Formula & Space group & Case & Theory & Remark & Result & observed \\
\hline
ZrTaNb4N6 & #187 & - & PBEsol & without LO-TO splitting & highest phonon wavenumber at q = 0 (without LO–TO splitting) 658 cm⁻¹ & - \\
Pd2Cu2Sn & #107 & using the Au2Cu2Sn cell parameters & HISS & - & calculated VBM–CBM gap 0.0 eV & - \\
V2MoRe & #216 & using the V2MoCr cell parameters & PBEsol & without LO-TO splitting & highest phonon wavenumber at q = 0 (without LO–TO splitting) 335 cm⁻¹ & - \\
VTaC2 & R-3m & - & rev-vdW-DF2 & - & atomic volume 10 A^3/atom & - \\
InGa2Te2Se & #8 & biaxial ε∥ = +1.5%, (001) plane & HISS+SOC & - & calculated VBM–CBM gap 1.7 eV & - \\
Hf2SSe3 & #2 & - & CAM-B3LYP & - & calculated VBM–CBM gap 3.7 eV & Hf2SSe3 (alloy, P-3m1): band gap = 1.35 eV (300 K, optical absorption edge) \\
Cs2Se & Fm-3m & on the lattice of Cs2S & PBEsol+SOC & - & calculated VBM–CBM gap 1.9 eV & - \\
ZrTiN2O & #12 & - & r2SCANh & - & calculated VBM–CBM gap 1.5 eV & - \\
SrV2O6 & C2/m & on the lattice of BaV2O6 & r²SCAN & - & softest optical mode frequency at q = 0 (negative if unstable) 80.73 cm⁻¹ & - \\
ZrZn5 & #10 & - & rVV10 & - & density of states N(E) averaged over approximately EF ± 0.4 eV 0.393 states/eV per atom & - \\
InGa2P2As & I-4m2 & +2.4% biaxial strain in the (001) plane & optB88-vdW & - & calculated VBM–CBM gap 0.2 eV & - \\
double perovskite Cs2AgInF6 & - & - & WC & - & calculated VBM–CBM gap 2.1 eV & - \\
Cu4SnSb & #123 & - & PBEsol & - & formation enthalpy 0.1 eV atom⁻¹ & - \\
Mg2Sn2Se3Te & #8 & - & r²SCAN & - & formation enthalpy -0.8 eV atom⁻¹ & - \\
NbTa & Cmmm & on the lattice of NbMo & AM05 & - & density of states N(E) averaged over approximately EF ± 0.2 eV 1.320 states/eV per atom; average Fermi velocity 5.652 10⁵ m/s; isotropically averaged Drude plasma energy 9.300 eV; direction-averaged resistivity scaling figure of merit (ρ0λ) 3.984 10⁻¹⁶ Ω m² & - \\
CaAl3Ge & #8 & - & HSE06 & - & density of states N(E) averaged over approximately EF ± 0.2 eV 0.414 states/eV per atom & - \\
Nb3N2 & #167 & - & LDA (VWN) & - & density of states N(E) averaged over approximately EF ± 0.2 eV 0.524 states/eV per atom & - \\
In4GaAsP4 & #160 & - & HSE06 & - & calculated VBM–CBM gap 0.9 eV & - \\
YVN2 & R-3m & - & HSE06 & without LO-TO splitting & highest phonon wavenumber at q = 0 (without LO–TO splitting) 616 cm⁻¹ & - \\
ZrTiFe4 & F-43m & - & r2SCAN+rVV10 & doubtful & density of states N(E) averaged over approximately EF ± 0.2 eV 0.614 states/eV per atom; spin polarization around the Fermi energy -0.64 %; maximum spin magnetic moment on a single atom 2.495 Bohr magnetons & - \\
cubic perovskite KTaO3 & - & initialized in Pm-3m symmetry & PBEsol & doubtful: two programs disagree under PBEsol & static k value 699 & static permittivity = 242 (cubic perovskite) \\
LaSc2NO2 & #164 & - & MACE-MPA-0 (machine-learned potential) & - & stiffness matrix element C44 99.51 GPa; Hill-averaged Poisson ratio 0.245; aggregate compressional wave velocity VP 7.285 km/s; aggregate shear-wave velocity VS 4.232 km/s; Debye temperature derived from elastic moduli 592.8 K & - \\
RbZnSb & #194 & - & PBEsol & without LO-TO splitting & highest phonon wavenumber at q = 0 (without LO–TO splitting) 204 cm⁻¹ & - \\
chalcopyrite-type CuPN2 & - & - & r²SCAN & - & softest optical mode frequency at q = 0 (negative if unstable) 121.0 cm⁻¹; lattice thermal conductivity κL along c at room temperature 18.68 W/m·K & - \\
BeCd3Te4 & #121 & - & r²SCAN & - & formation enthalpy -0.5 eV atom⁻¹ & - \\
Cu10InSn & #12 & - & optB88-vdW & doubtful: it includes the strain energy of another functional's geometry & formation enthalpy 0.0 eV atom⁻¹ & - \\
MgTiNiCu & #216 & - & LDA & - & density of states N(E) averaged over approximately EF ± 0.2 eV 0.843 states/eV per atom; average Fermi velocity 3.188 10⁵ m/s & - \\
GaAlWO6 & #163 & - & PBEsol & - & mh* (harmonic average over directions) 1.280 m_e; polycrystalline shear modulus in the Voigt-Reuss-Hill approximation 99.92 GPa; Hill-averaged Young's modulus 257.3 GPa; stiffness matrix element C11 387.9 GPa; stiffness matrix element C12 152.8 GPa & - \\
hexagonal CsMgCl3 & #194 & - & DD-r2SCANH & - & calculated VBM–CBM gap 8.6 eV & band gap = 8.5 eV \\
LaTi2Ga2 & #139 & - & r²SCAN & - & density of states N(E) averaged over approximately EF ± 0.2 eV 0.795 states/eV per atom; spin polarization around the Fermi energy 7.83 %; maximum spin magnetic moment on a single atom 0.969 Bohr magnetons; isotropically averaged Drude plasma energy 3.648 eV; intraband plasma frequency ωp (E ∥ ab) 3.240 eV; unscreened plasma frequency along c 4.350 eV & - \\
TiNbP2 & #164 & - & r²SCAN & - & bulk resistivity × MFP, c direction 8.911 10⁻¹⁶ Ω m² & - \\
HgCd2Sn2Te5 & #44 & - & PBEsol & - & bulk modulus B0 52 GPa & - \\